First-principles data

| compound | symmetry | system | theory | remark | mean atomic volume [Å^3/atom] | expt. |
|---|---|---|---|---|---|---|
| Cs2PbMnBr6 | P-3m1 | - | r²SCAN | doubtful: two programs disagree under PBEsol | 38 | - |
| GeSSn2Te2 | Cm | - | SOGGA | - | 26 | - |
| yttrium disilicide | P6/mmm | +2.4% uniaxial strain along [1-100] | HSE | - | 19 | unstrained YSi2 (P6/mmm): volume 17.71 Å³/atom (diffraction) |
| Cd3HgTe6Zn2 | P3m1 | - | HISS+SOC | - | 33 | - |
| Lu4N2S2Se | C2/m | - | r2SCAN+D3(BJ) | - | 20 | - |
| F6InNaRb2 | I4/m | - | SevenNet-l3i5 (machine-learned potential) | - | 17 | - |
| GaRhSr | P4/nmm | +1.5% biaxial strain in the (001) plane | AM05 | - | 24 | - |
| zinc-blende BP | F-43m | -2% biaxial strain in the (110) plane | r²SCAN | - | 11 | unstrained BP (F-43m): volume 11.77 Å³/atom (diffraction) |
| HgS2Zn | Pna21 | - | Stillinger-Weber (force field) | - | 22 | - |
| K2ThBr6 | P-31m | -2% uniaxial strain along [11-20] | PET-OMat-S+D3(BJ) (machine-learned potential) | - | 39 | - |
| CFeY2Zn | P4/mmm | - | PET-OMat-S (machine-learned potential) | - | 18 | - |
| Cd2SiO4 | I-42m | - | r²SCAN | - | 15 | - |
| SeSr2Te | P4/mmm | - | N12 | - | 33 | - |
| AgCu2Pt | Fm-3m | - | GGA-PBEsol | - | 14 | - |
| In3O6Y | R3 | - | SevenNet-0 (machine-learned potential) | - | 14 | - |
| BeSe2Zn | Pmn21 | - | r²SCAN | - | 20 | - |